Calculated properties

Task: estimate the DFT-r2SCAN result for hexagonal perovskite Ba₅Ta₄O₁₅.
Answer: mass density 7.94 g/cm³, E_hull (compound itself excluded from the hull) -41 meV per atom and crystal binding energy relative to isolated atoms 6.84 eV atom⁻¹

Q: What does r²SCAN+rVV10 give for KNdCl₄ [P4/mmm]?
A: The shear modulus μ is 16 GPa and the Young's modulus E is 42 GPa.

Task: estimate the DFT-r2SCAN result for BiAl(AsO₃)(BO₃) [P1].
Answer: mean atomic volume 14.7 Å³ per atom

Q: What does DFT-r2SCAN give for Y2N [R-3m]?
A: The formation energy from the elements is -1.23 eV atom⁻¹.

Q: What does RPBE give for a (100) slab of IrSn₂Ge [P2₁/c] (slab: large)?
A: The DFT (RPBE) adsorption energy for C* is 3.88 eV, the energy of adsorption of CH₃ (GGA-RPBE) is 0.76 eV and the RPBE-calculated ΔE_ads(C) − ΔE_ads(CH₃) is 3.12 eV.

Q: What does r²SCAN+rVV10 give for Sn₂SbTe [R3̄m]?
A: The shear modulus μ is 15 GPa and the Young's modulus E is 40 GPa.

Q: What does DFT-HSE06 give for luzonite-type In3GaAs4 [P-43m]?
A: The calculated minimum direct energy gap is 0.58 eV and the calculated band gap in the presence of spin-orbit coupling is 0.46 eV.
Experiment gives In3GaAs4 (alloy, F-43m) a band gap of 0.57 eV (13 K, photoluminescence).

Q: What does r²SCAN+rVV10 give for GeSiTe₃ [P3̄1m]?
A: The formation energy from the elements is -0.07 eV atom⁻¹.